| compound | symmetry | case | method | remark | result | experiment |
|---|---|---|---|---|---|---|
| Sn3SSe5 | P3m1 | -1.5% uniaxial strain along [0001] | PBE+D3(BJ) | - | lattice constant a 3.814 Å; lattice constant c 17.63 Å; density 5.854 g/cm³; mean distance to the nearest neighbour 2.698 Å; shortest distance from Se to its first shell of neighbours 2.714 Å; longest distance from Se to its first shell of neighbours 2.721 Å | - |
| Cd1 I2 | - | atomically thin sheet | SCAN | - | ionization potential 6.65 eV | - |
| A15 Mo3Os | Pm-3n | +2.4% biaxial strain in the (001) plane | PET-OMat-S (machine-learned potential) | without LO-TO splitting | highest zone-center phonon frequency 251 cm⁻¹ | - |
| O3 Sn1 Zr1 | P4mm | - | RPBE | - | formation energy -2.29 eV per atom | - |
| Mo1 S1 Te3 W1 | Pmc21 | +1% biaxial strain in the (001) plane | rev-vdW-DF2 | - | mean electron effective mass 0.60 electron masses | - |
| Si2 Ti1 Zr1 | Pmmm | - | RPBE | - | formation energy -0.49 eV per atom | - |
| Al1 As3 Ga3 Sb1 | Cm | +3.6% shear strain between [010] and [100] | HSE06@PBE | - | computed band gap 1.03 eV | - |
| InB7N8 | Amm2 | - | rev-vdW-DF2 | - | lattice constant a 2.595 Å; lattice constant b 13.15 Å; lattice constant c 9.367 Å; density 3.143 g/cm³; mean distance to the nearest neighbour 1.481 Å | - |
| Ge1 Pb6 Sn1 | P-42m | +0.75% biaxial strain in the (001) plane | DFT-PBE | - | volume 40.5 Å³ per atom | - |
| Nb | Im-3m | at 12 GPa | DFT-r2SCAN | - | density of states within about 0.2 eV of the Fermi level 1.357 states/eV per atom; mean Fermi velocity 6.223 10⁵ m/s | - |
| Mg1 O3 Ti1 | Imma | - | PBEsol+U | - | mean electron effective mass 0.94 electron masses | - |
| S1 Se2 Te2 Zn5 | Imm2 | - | DFT (LDA) | - | formation energy -0.60 eV per atom | - |
| Ga1 In2 P3 | Imm2 | -1.6% uniaxial strain along [001] | HSE06@PBE | - | computed band gap 1.58 eV | - |
| C1 Ti1 | P63mc | - | DFT-PBEsol | - | volume 11.5 Å³ per atom | C1 Ti1 (Fm-3m): volume = 10.13 Å³/atom (diffraction) |
| cubic PbTiO3 | Pm-3m | - | DFT-PBEsol | - | hole mass (harmonic mean over directions) 0.426 m_e | - |
| TiTaAl2 | Pmmm | at 3 GPa | DFT-PBE | - | volume 16.2 Å³ per atom | - |